Simulation summary

Calculations on β-AuSe (C2/m) (temperature: 300) with Boltzmann equation in PET-OMat, on a structure that the potential relaxed and DFT didn't (remark: without scattering by electrons) yield a mean lattice thermal conductivity at 300 K by the Boltzmann equation in a learned potential of 4.43 W/(m K), a lattice thermal conductivity in its best direction at 300 K by the Boltzmann equation in a learned potential of 9.66 W/(m K) and a mean lattice thermal conductivity with one isotope of each element at 300 K by the Boltzmann equation in a learned potential of 4.46 W/(m K).
Calculations on beta-gallium(II) sulfide (P6₃/mmc, no. 194) with r²SCAN+rVV10 yield a volume of 21.6 Å³ per atom. Experimentally, it has a volume of 21.57 Å³/atom (diffraction).
Calculations on LaCuGe2 (Cmcm) with r2SCAN meta-GGA yield a phonon-limited resistivity at 300 K along the best direction in r2SCAN, with any correction for spin-orbit coupling of 28.41 μΩ cm.
With HSEsol, we obtain for Cu₂GeTeSe₂ (Cmc2₁, no. 36) a volume of 22.6 Å³ per atom.
Calculations on SnSi₂S₆ (C2/c, no. 15) with perturbation theory (r²SCAN) yield an electronic permittivity, as AMSET was given it of 5.5.
With Boltzmann equation in r²SCAN+rVV10, with Se's mass set to 127.6, we obtain for Bi₂Se₃ (bismuth triselenide) (R-3m, no. 166) (temperature: 300, mass of: Se, mass: 127.6) a mean lattice thermal conductivity at 300 K by the Boltzmann equation in r2SCAN, with one element's mass changed of 1.90 W/(m K), a lattice thermal conductivity in its best direction at 300 K by the Boltzmann equation in r2SCAN, with one element's mass changed of 2.51 W/(m K), a lattice thermal conductivity in its worst direction at 300 K by the Boltzmann equation in r2SCAN, with one element's mass changed of 0.69 W/(m K), a ratio of the best direction's lattice thermal conductivity to the worst's at 300 K by the Boltzmann equation in r2SCAN, with one element's mass changed of 3.64, a mean lattice thermal conductivity with one isotope of each element at 300 K by the Boltzmann equation in r2SCAN, with one element's mass changed of 1.91 W/(m K) and a mean width of the phonons, as a share of their frequency, at 300 K by the Boltzmann equation in r2SCAN, with one element's mass changed of 2.70 %.
Calculations on Al₂FeSc₆ (Fm-3m, no. 225) with r2SCAN meta-GGA yield a largest atomic moment of 0.27 μB, a magnetisation of 0.06 T and a size of the spin polarisation at Fermi level of 17 %.
With r²SCAN, quasi-harmonic to first order, we obtain for Al₇Cu₁₆Tm₆ (Fm-3m, no. 225) a mean linear thermal expansion at 300 K by r2SCAN of 13.3 10⁻⁶/K, a mean linear thermal expansion from 300 to 1000 K by r2SCAN of 13.9 10⁻⁶/K, a mean Grüneisen parameter at 300 K by r2SCAN of 1.69 and a thermal pressure coefficient at 300 K by r2SCAN of 4.28 MPa/K.